Compound & Symmetry & Case & measured & Functional & Remark & Result \\
\hline
Fe5Ni & Cmmm & - & - & optB88-vdW & - & theoretical band gap 0.0 eV \\
zinc-blende niobium mononitride & - & - & NbN (phase not stated): formation enthalpy = -56.2 kcal/mol (298 K) & DFT-PBE & - & formation energy -0.7 eV per atom \\
Li$_{2}$IrFeO$_{4}$ & R-3m & pressurized to 6 GPa & - & MACE-MPA-0 (machine-learned potential) & - & volume 9 Å³ per atom \\
Mo$_{6}$CoAg & Pm-3 & - & - & DFT-PBEsol & - & magnetic moment 0.1 μB per atom \\
MoSn2 & P6222 & +0.8% biaxial strain in the (0001) plane & - & DFT-PBE & - & energy relative to the unstrained cell 1.737 meV/atom; mean in-plane stress, positive in tension 1.729 GPa \\
TaSiC$_{2}$ & P3m1 & - & - & DFT-PBE & doubtful: it includes the strain energy of another functional's geometry & formation energy 0.0 eV per atom \\
Ga7As6Sb & R3m & - & - & DFT-r2SCAN & doubtful: it includes the strain energy of another functional's geometry & formation energy -0.4 eV per atom \\
loellingite iron diarsenide & - & constrained to the RuAs$_{2}$ lattice & - & DFT-PBEsol & - & bulk modulus 86 GPa \\
Cu & Im-3m & at 9 GPa & Cu (Fm-3m) at ambient pressure: volume = 11.60 Å³/atom (diffraction) & DFT-PBEsol & - & volume 11 Å³ per atom \\
Sn$_{3}$S$_{5}$Se & P3m1 & pressurized to 1 GPa & - & DFT (LDA) & - & electron effective mass 0.29 electron masses \\
Li$_{2}$NbBiO$_{6}$ & R-3 & uniaxial strain ε = +1.5% along [0001] & - & DFT-PBEsol & - & hole mass (harmonic mean over directions) 1.982 m_e; energy relative to the unstrained cell 1.077 meV/atom; uniaxial stress, positive in tension 2.264 GPa \\
TiBiRu2O6 & R3 & - & - & MACE-MPA-0 (machine-learned potential) & - & shear modulus (Hill average) 22.18 GPa; Young's modulus (Hill average) 63.98 GPa; elastic constant C11 220.4 GPa; elastic constant C12 163.1 GPa; elastic constant C13 174.7 GPa; elastic constant C33 205.7 GPa \\